- monoclinic Hf1 S5 Zn3 (Pm, #6): r2SCAN+rVV10 volume 20.3 Å³ per atom
- trigonal O6 Se2 Sn1 (P3̄, #147): r2SCAN+U+rVV10 volume 14.4 Å³ per atom
- monoclinic Ag2 F1 O1 (P2₁/c, #14): r²SCAN volume 14.0 Å³ per atom
- cubic Cs1 N2 V1 (Fd3̄m, #227): r2SCAN+rVV10 volume 17.8 Å³ per atom
- orthorhombic Ca1 O4 Ti2 (Pmmn, #59): r2SCAN+U volume 12.5 Å³ per atom; vs experiment: Ca1 O4 Ti2 (Cmcm): volume 10.87 Å³/atom (diffraction)
- TiFeCoSn (F-43m): r²SCAN volume 14.0 Å³ per atom
- triclinic C2 Cu5 S1 (P1, #1): r²SCAN volume 12.5 Å³ per atom
- rhombohedral Co2 Fe2 Ge1 (R3̄m, #166): r²SCAN volume 11.6 Å³ per atom
- Zn2TiTe4 (Pnnm): r2SCAN+rVV10 volume 27.7 Å³ per atom
- trigonal In2 Mg5 S8 (P3̄m1, #164): r2SCAN+rVV10 volume 19.5 Å³ per atom
- SrMg2O3 (Cmc21): r²SCAN volume 14.3 Å³ per atom
- orthorhombic K2 Mg3 Pb2 (Ibam, #72): r2SCANh volume 30.1 Å³ per atom
- hexagonal C3 Mo1 N2 Ti4 (P6₃/mmc, #194): r²SCAN volume 9.9 Å³ per atom
- orthorhombic Al1 Sb2 Zr2 (Imm2, #44): r2SCAN+rVV10 volume 21.9 Å³ per atom
- triclinic Ni1 O2 Rb1 (P1̄, #2): r²SCAN volume 16.2 Å³ per atom
- monoclinic Ba1 Sc2 Sn3 (C2/m, #12): r²SCAN volume 31.4 Å³ per atom
- YBiCoO6 (Pbcn): r2SCAN+U+rVV10 volume 12.3 Å³ per atom
- monoclinic Li1 Mg8 Mn2 O15 Sc1 V3 (Cm, #8): r2SCAN+U volume 9.8 Å³ per atom
- tetragonal Be1 Hg1 Te2 (I4̄2d, #122): r2SCAN+rVV10 volume 27.7 Å³ per atom
- tetragonal Ag1 Hf1 Sn2 (I4/mmm, #139): r²SCAN volume 21.5 Å³ per atom
- monoclinic Ga2 Ge1 Te4 (Cm, #8): r2SCAN+rVV10 volume 30.7 Å³ per atom
- Zn3VO5 (P21): r2SCAN+U volume 13.1 Å³ per atom
- Sr6CoRuSi (P-1): r²SCAN volume 38.2 Å³ per atom
- orthorhombic Bi1 O2 Sc1 (Fmm2, #42): r2SCAN+rVV10 volume 16.8 Å³ per atom